{"formula": "L12 Fe3Ga(111) surface", "case": "6.2 Å film", "xc": "r2SCAN+rVV10", "work function φ [eV]": 4.86}
{"formula": "Sr2Pd4As2BiP", "sg": "No. 99", "xc": "MS2", "density of states within about 0.4 eV of the Fermi energy [states/eV per atom]": 0.451}
{"formula": "Pb3Sn2S5(010) surface", "sg": "No. 12", "case": "4.2 Å film", "xc": "DFT-HSE06", "computed bandgap [eV]": 2.26}
{"formula": "YRh2Si2", "sg": "No. 139", "xc": "DFT-r2SCAN", "lattice parameter a [Å]": 4.042, "unit-cell parameter c [Å]": 9.948, "measured": "a = 4.018, c = 9.897 Å (powder, X-ray diffraction)"}
{"formula": "Mg2ZnO3(010) surface", "sg": "No. 71", "case": "8.6 Å film", "xc": "DFT-HSE06", "computed min. direct gap [eV]": 3.937}
{"formula": "ZrTi3S6O2", "sg": "Amm2", "xc": "PBE+U", "computed bandgap [eV]": 0.24}
{"formula": "W4Re", "sg": "R-3m", "case": "(0001) surface, 9.1 Å film", "xc": "MACE-MPA-0 (machine-learned potential)", "surface energy γ [J/m²]": 3.67}
{"formula": "Y7InO12", "sg": "No. 6", "xc": "DFT-r2SCAN", "remark": "doubtful: the cell and its end members may not have kept one structure", "E_mix (ref. Y2O3 and In2O3, both P21/m) [meV atom⁻¹]": 14.07}
{"formula": "NbW3S4Se4", "sg": "No. 160", "case": "freestanding sheet, 2 layers", "xc": "PBE+D3(BJ)", "average nearest-neighbor distance [Å]": 2.459, "separation of the outermost nuclei along the surface normal [Å]": 9.330, "average layer spacing d_avg [Å]": 6.072}
{"formula": "PtNiSi2", "sg": "No. 26", "xc": "DFT-r2SCAN", "density of states within about 0.4 eV of the Fermi energy [states/eV per atom]": 0.237}
{"formula": "sinoite (disilicon dinitride oxide)", "case": "neutral Si monovacancy (V_Si), 30-atom cell, from the pure elements", "xc": "revPBE+D3(BJ)", "remark": "doubtful: it includes the strain energy of another functional's geometry", "formation energy E_f [eV]": 12.06}
{"formula": "W2TiVO8(010) surface", "sg": "No. 65", "case": "3.4 Å film", "xc": "DFT-PBE", "remark": "doubtful", "work function φ [eV]": 4.82}
{"formula": "CoAgAl2(110) surface", "sg": "No. 123", "case": "6.0 Å film", "xc": "DFT (LDA)", "net magnetic moment μ [μ_B/atom]": 0.05}
{"formula": "Na14Mn2O9", "sg": "No. 147", "case": "neutral O monovacancy (V_O) (site 2 of 3), 25-atom cell, from the pure elements", "xc": "SCAN", "remark": "doubtful: it includes the strain energy of another functional's geometry", "formation energy E_f [eV]": 5.29}
{"formula": "yttrium orthoniobate(100) surface", "sg": "No. 4", "case": "5.1 Å film", "xc": "DFT-PBE", "IP [eV]": 6.91}
{"formula": "WSiC2", "sg": "R3m", "xc": "DFT-PBEsol", "cell volume per atom [Å^3/atom]": 11.5}
{"formula": "PbCdTe2", "sg": "No. 166", "case": "neutral Pb antisite on the Te site (Pb_Te), 28-atom cell", "xc": "DFT-PBE", "density of states within about 0.4 eV of the Fermi energy [states/eV per atom]": 0.253}
{"formula": "MoWO6", "sg": "No. 123", "xc": "RPBE", "remark": "doubtful: it includes the strain energy of another functional's geometry", "E_mix (ref. WO3 and MoO3, both Pm-3m) [meV atom⁻¹]": 1.394}
{"formula": "zinc(II) sulfide", "sg": "No. 156", "xc": "DFT-PBE", "lattice parameter a [Å]": 3.846, "unit-cell parameter c [Å]": 25.14}
{"formula": "Ga4P3As", "sg": "No. 38", "case": "neutral P monovacancy (V_P) (site 2 of 2), 32-atom cell, from the pure elements", "xc": "MACE-MPA-0 (machine-learned potential)", "formation energy E_f [eV]": 2.76}
{"formula": "θ-Al2Cu(101) surface", "sg": "No. 140", "case": "7.5 Å film", "xc": "DFT-r2SCAN", "average nearest-neighbor distance [Å]": 2.480, "distance between the top and bottom atomic planes of the slab [Å]": 6.201, "separation of the closest pair of atoms [Å]": 2.421}
{"formula": "platinum digermanide(001) surface", "sg": "No. 58", "case": "5.8 Å film", "xc": "DFT-r2SCAN", "remark": "doubtful", "density of states within about 0.2 eV of the Fermi energy [states/eV per atom]": 0.440}
{"formula": "Y2CoAgBi2", "sg": "No. 160", "case": "Hf-on-Y substitution (Hf_Y) (next to 1 Co), 1 in 8", "xc": "DFT-PBE", "remark": "doubtful: it includes the strain energy of another functional's geometry", "ΔE_sub [eV]": 1.61}
{"formula": "Bi3SbS2Te3Se", "sg": "No. 8", "xc": "r2SCAN+D3(BJ)", "average electron effective mass [m0]": 0.15}